Computed values

Crystal  Space group  System  Method  Remark  Result  measured
orthorhombic Al2GeO5  Cmcm  -  PBEsol+D3  -  calculated smallest direct gap 4.182 eV  -
orthorhombic LaIrZn  Pnma  (001) face, film thickness 12.3 Å  HSE03  -  calculated band gap 0.0 eV  -
rhombohedral ordered CdS0.2Se0.2Te0.6  R3m  -  DFT-PBEsol  -  volume 31 Å³ per atom  -
Ba2PdZn4Ge3  C222  -  DFT (r2SCAN)  -  density of states within about 0.4 eV of the Fermi level 0.249 states/eV per atom  -
monoclinic Pd2Au7CuSn6  Pm  Au-site Ag (site 6 of 7), 1-in-14 replacement  DFT-PBEsol  -  density of states within about 0.4 eV of the Fermi level 0.356 states/eV per atom  -
Ti3Al  I4/mmm  neutral B interstitial, 36-atom cell, Ti-rich  PET-OMAD-S (machine-learned potential)  -  formation energy -0.1 eV  -
monoclinic Mg3Lu2ScN3O3  C2/m  -  hybrid DFT (HSE06)  -  formation energy -2.3 eV per atom  -
Ti3RuZn2  P4/mmm  -  DFT-PBEsol  -  elastic constant C33 180.3 GPa; elastic constant C44 88.65 GPa; Poisson's ratio (Hill average) 0.297; longitudinal speed of sound in a polycrystal 5.943 km/s; transverse speed of sound in a polycrystal 3.192 km/s; elastic Debye temperature 433.8 K  -
monoclinic Bi2Te2S  C2/m  -  HSEsol  -  calculated band gap 0.7 eV  Bi2Te2S (R-3m): band gap 0.22 eV (polycrystal, from the Seebeck coefficient against temperature)
tetragonal WPt14Pd  P4/mmm  neutral Pt vacancy (site 1 of 5), relative to the pure elements, supercell of 32 atoms  DFT (r2SCAN)  -  formation energy 0.7 eV  -
monoclinic CaSe2O5  C2/c  (001) face, film thickness 10.7 Å  HISS  -  ionization potential 7.9 eV  -
monoclinic NaSO2Br  P21/m  (010) face, film thickness 11.0 Å  OFR2  -  ionization potential 6.2 eV  -
orthorhombic TaW5Mo6  Immm  -  DFT-PBEsol  -  density of states within about 0.4 eV of the Fermi level 0.498 states/eV per atom; shear modulus (Hill average) 138.3 GPa; Young's modulus (Hill average) 358.6 GPa; Poisson's ratio (Hill average) 0.296; longitudinal speed of sound in a polycrystal 5.676 km/s; transverse speed of sound in a polycrystal 3.054 km/s  -
rhombohedral ordered KHf0.75Ti0.25S2  R-3m  -  MS0  doubtful: it includes the strain energy of another functional's geometry  energy of mixing from KHfS2 and KTiS2 in the R-3m structure -8.381 meV/atom  -
trigonal Ga3BN2P2  P3m1  (11-20) face, film thickness 5.0 Å  DFT (r2SCAN)  -  surface energy 0.8 J/m²  -
rhombohedral ordered Mg0.2Cd0.2Zn0.6Te  R3m  (11-20) face, film thickness 6.6 Å  DFT (r2SCAN)  -  electron affinity 3.5 eV  -
tetragonal TiIr2In  P4/mmm  -  HSE03  -  density of states within about 0.4 eV of the Fermi level 0.300 states/eV per atom  -
Zn8SeTe7  Cm  neutral Te vacancy (site 2 of 5), 32-atom cell  DD-RSH-CAM  -  calculated widest gap near the Fermi level 2.042 eV; calculated gap between filled and empty levels 2.042 eV  -
monoclinic Pd8AgGa2  C2/m  (110) face, film thickness 7.6 Å  r2SCAN+SOC  -  density of states within about 0.2 eV of the Fermi level 0.474 states/eV per atom  -
tetragonal Sr2MnO3Cl  P4/nmm  (100) face, film thickness 9.6 Å  DFT (r2SCAN)  -  surface energy 0.9 J/m²  -
Sr2AuBi  -  (110) film, about 8 Å thick, with As for the outermost Bi  DFT (r2SCAN)  -  ionization potential 3.0 eV  -
orthorhombic CoPS  Pmn21  (100) face, film thickness 13.4 Å  hybrid DFT (HSE06)  -  ionization potential 5.3 eV  -
monoclinic TiTe3  P21/m  -  r2SCAN+D3(BJ)  -  density of states within about 0.4 eV of the Fermi level 0.335 states/eV per atom  -
tetragonal CoCuIn2  P4/mmm  -  DFT-PBEsol  -  density of states within about 0.4 eV of the Fermi level 0.495 states/eV per atom; largest spin moment on one atom 0.678 μB  -